DFT results

formula, symmetry, system, experimental value, theory, volume per atom [Å³/atom]
Fe2P-type BaI2, -, -, BaI2 (Pnma): volume 42.18 Å³/atom (diffraction), GGA-PBEsol, 40
rhombohedral PdAu2In4, R-3m, -, -, TM, 22
beta-PdCu, -, -1% isotropic strain within the (111) plane, unstrained PdCu (Pm-3m): volume 13.34 Å³/atom (diffraction), r²SCAN, 13
L12 Pt3Pb, Pm-3m, -, volume 16.71 Å³/atom (diffraction), r²SCAN, 17
orthorhombic Ca3MgSe4, Imm2, -, -, MACE-MPA-0 (machine-learned potential), 31
tetragonal Cu2Ag2Zn, I4/mmm, -, -, r²SCAN, 14
hexagonal Ti2PtPdGa2, P-6m2, -, -, r²SCAN, 15
triclinic GaPSSe3, P1, +0.5% isotropic strain within the (001) plane, -, r²SCAN, 26
Heusler TiCo2Ge, -, +1% isotropic strain within the (110) plane, -, DFT-LDA, 12
orthorhombic GeO2, Ibam, at 6 gigapascals, GeO2 (P42/mnm) at ambient pressure: volume 9.21 Å³/atom (diffraction), PET-MAD-S 1.6+D3(BJ) (machine-learned potential), 12
tetragonal TaZnGaGe, I-4m2, -, -, MACE-MPA-0 (machine-learned potential), 15
rhombohedral Al5N2PAs2, R3m, -, -, r²SCAN, 17
trigonal Zr3S4Se2, P31m, -, -, HSE06+D3, 24
monoclinic Ag5Ge, C2/m, -, -, BLYP, 19
CsCl-type RhIn, Pm-3m, -3% isotropic strain within the (001) plane, unstrained RhIn (Pm-3m): volume 16.32 Å³/atom (diffraction), HSE03, 16
orthorhombic SbNO, I212121, -, -, vdW-DF2, 21